compound, space group, system, theory, remark, volume per atom [Å³/atom], measured
ordered BaReRhAs1.5P0.5, C2, at 4.5 GPa, r²SCAN, -, 20.5, -
MgLi2SiSe4, I-42m, -, r²SCAN-L, -, 23.2, -
Mg4La4N4SO3, Cm, +4.5% biaxial strain in the (001) plane, PET-OMAD-S+D3(BJ) (machine-learned potential), -, 17.5, -
ordered CaAl1.5Ga2.5, Pm, -, GGA-PBEsol, -, 19.8, -
Ge6Si5C3, Cm, -, GGA-PBEsol, -, 16.6, -
MnRhCoAl, F-43m, -, SevenNet-0 (machine-learned potential), -, 13.0, -
Zn2Ga3AlO8, R-3m, -, GGA-PBEsol, -, 10.2, -
Sr3Sc2O6, I4/mmm, -, PET-OMAD-S (machine-learned potential), -, 14.7, -
CuAu-ordered In0.5Ga0.5P, P-4m2, -1.2% biaxial strain in the (001) plane, GGA-PBEsol, -, 22.3, -
VCoGe, P63mc, -, PET-OMat-S (machine-learned potential), -, 13.0, -
Mg4Zn4S7Se, P3m1, -, GGA-PBEsol, -, 21.2, -
α-GeSe, Pnma, +0.75% uniaxial strain along [010], rev-vdW-DF2, -, 23.6, unstrained GeSe (Pnma): volume 22.57 Å³/atom (diffraction)
NaP3O8, C2/m, -3% uniaxial strain along [001], CHGNet 0.3.0 (machine-learned potential), -, 11.1, -
Pt3Cu4, R3m, -2% biaxial strain in the (0001) plane, GGA-PBEsol, -, 12.9, -
Cd3SSe2, P3m1, -, GGA-PBEsol, -, 27.0, -
SrPtO3, P6322, -, r²SCAN, -, 15.4, -
ZrCo6Sn4Si2, P-6m2, -, PET-OMat-S (machine-learned potential), -, 14.8, -
LaZnSb, P63/mmc, -, PET-MAD-S 1.6 (machine-learned potential), doubtful: it relaxed to a cell whose proportions differ from the given one's by over 8%, 26.0, -
Rb3CrTe4, I-43m, -, SOGGA, -, 38.8, -
NiGaSe2, Fdd2, -, MACE-MPA-0 (machine-learned potential), -, 21.2, -
MgZn6S7, R3m, -, r²SCAN, -, 20.0, -
NpBr3, P63/m, -, HSE, -, 30.4, volume 29.73 Å³/atom (diffraction)
KLaSiSe2S2, P21, -, r²SCAN, -, 28.2, -
ReCoSi, P-62m, -, GGA-PBEsol, -, 12.0, -
Ta8Re, I4/mmm, -, r²SCAN, -, 17.6, -
BaCuPTe4, I-4, -, HSE, -, 37.2, -
Na2LiWO3Cl3, R3, -, GGA-PBEsol, -, 16.9, -
VRe, R-3m, -, r²SCAN, -, 14.3, -
Ti4RuNiAl6, Imm2, -, r²SCAN, -, 14.9, -
Nd2MnReSn2, P-4m2, at 3 GPa, GGA-PBEsol, doubtful, 22.4, -
HfScCu2Si2, P21/m, -1.2% biaxial strain in the (100) plane, PET-OMAD-S (machine-learned potential), -, 14.8, -
TiPt2Al, P4/mmm, -3% biaxial strain in the (001) plane, rev-vdW-DF2, -, 14.5, -